At the DFT-PBE level, 3C-SiC [F-43m] shows a harmonic mean of the directional hole effective masses of 0.486 m₀. Measurements on it find a hole mass of 0.45 m_e (3C).
According to DFT-PBEsol, merenskyite (PdTe2) ((0001) plane strained biaxially by +0.8%) has a mean density of states in a window of roughly ±0.2 eV centred on EF of 0.467 states/eV per atom, an average vF of 6.971 10⁵ m/s, an intraband plasma frequency ωp (isotropic average) of 5.781 eV, an ωp (basal plane) of 6.009 eV, a Drude plasma energy ħω_p along the c axis of 5.295 eV and a directionally averaged resistivity–mean free path product of 12.40 10⁻¹⁶ Ω m². Experiment gives unstrained PdTe2 (P-3m1) a plasma energy of 4.5 eV (in the basal plane, 10 K, infrared reflectivity).
At the DFT-PBE level, rutile-type ZnF2 (under an applied pressure of 8 GPa) shows a calculated band gap of 3.52 eV. Experimentally, ZnF2 (P42/mnm) at ambient pressure has a band gap of 7.0 eV.
At the DFT-PBE level, HfNbB4 [Pmmm] shows a mean density of states in a window of roughly ±0.4 eV centred on EF of 0.252 states/eV per atom and a ΔH_mix relative to HfB2 (P6/mmm) and NbB2 (P6/mmm) of 2.43 meV per atom.
According to r2SCANh, InN has a calculated smallest direct gap of 0.701 eV. When it is measured, the band gap is 0.7 eV (wurtzite, 298 K, approximate).
At the DFT-PBE level, wurtzite MgSe shows an incompressibility of 45 GPa. Measurements on MgSe (Fm-3m) find a bulk modulus of 62.8 GPa (powder, energy-dispersive X-ray diffraction under pressure).
According to DFT-PBEsol, Rh has a lattice parameter a of 3.783 Å, a volumetric mass density of 12.62 g/cc, a mean nearest-neighbour (NN) spacing of 2.675 Å and a mean bond length at the Rh site for 12-fold coordination of 2.675 Å. In the lab, it shows a = 3.803 Å (fcc) and a density of 12.4 g/cm³ (cubic).
At the DFT-PBEsol level, ZrWN [P3m1] shows an elastic Debye temperature θD of 452.9 K.
According to DFT-PBEsol, diamond (C) (+1.6% biaxial strain parallel to (001), zero out-of-plane strain) has a mean in-plane stress σ∥ (positive = tensile) of 18.15 GPa.
According to PBE+SOC, GaSb (+2% biaxial strain parallel to (001), zero out-of-plane strain) has a strain energy of 6.861 meV per atom and a mean in-plane stress σ∥ (positive = tensile) of 1.850 GPa.
At the DFT-PBEsol level, HfMoCN [P3m1] (remark: without LO-TO splitting) shows a highest phonon wavenumber at q = 0 (without LO–TO splitting) of 717 cm-1.
At the DFT (LDA) level, PbSiGe2 [P-4m2] shows an incompressibility of 61 GPa.
At the CHGNet 0.3.0 (machine-learned potential) level, CuAu-ordered Ga0.5Al0.5As [P-4m2] (uniaxial [001] strain of -0.8%) shows a strain energy of 0.120 meV per atom and a uniaxial normal stress (compression negative) of -0.158 GPa.
According to DFT-r2SCAN, TiVCN [P3m1] has an incompressibility of 296 GPa.
At the PBE0@PBE level, AlBN2 [R3m] shows a calculated band gap of 5.09 eV.
According to GLLB-SC, ordered Sr0.5Ca0.5F2 [P4/mmm] has a calculated band gap of 12.82 eV.
According to GFN1-xTB (tight binding), B3 BeSe (under an applied pressure of 10 GPa) has a mean atomic volume of 15.5 Å^3/atom.
At the DFT-PBEsol level, Ca3NSb [Pm-3m] (+1.6% uniaxial strain along [001]) shows a harmonic mean of the directional hole effective masses of 0.147 m₀, a Hill shear modulus of 51.98 GPa, a VRH Young's modulus of 120.8 GPa, a strain energy of 2.127 meV per atom and a uniaxial normal stress (compression negative) of 1.893 GPa.
At the PBE0@PBE level, InAl2BN4 [P-42m] (+2% uniaxial deformation along [001], cell otherwise fixed) shows a calculated band gap of 3.88 eV.
At the DFT-PBE level, Ge2SiC [P-4m2] ((001) plane strained biaxially by +3%) shows a mean atomic volume of 17.6 Å^3/atom.
At the DFT-PBEsol level, ZnSiN2 [P3m1] ((10-10) plane strained biaxially by +2%) shows a harmonic mean of the directional hole effective masses of 0.570 m₀, a Hill shear modulus of 93.55 GPa, a VRH Young's modulus of 234.2 GPa, a strain energy of 8.763 meV per atom and a mean in-plane stress σ∥ (positive = tensile) of 7.058 GPa.
According to DFT-PBEsol, CsCl-type IrGa [Pm-3m] has a volumetric mass density of 15.81 g/cc, a mean nearest-neighbour (NN) spacing of 2.614 Å, a lattice parameter a of 3.019 Å and an average of the 8 shortest interatomic distances from the Ga site of 2.614 Å. As measured, IrGa (Pm-3m) has a = 3.004 Å (CsCl type).
According to DFT-PBEsol, B2 TiRu (under an applied pressure of 3 GPa) has a calculated band gap of 0.00 eV. Experimentally, TiRu (B2, Pm-3m) at ambient pressure has a band gap of 0 eV (a metal, no gap).
According to DFT-PBE, D022 VAl3 (under an applied pressure of 3 GPa) (remark: doubtful) has a mean density of states in a window of roughly ±0.2 eV centred on EF of 0.193 states/eV per atom.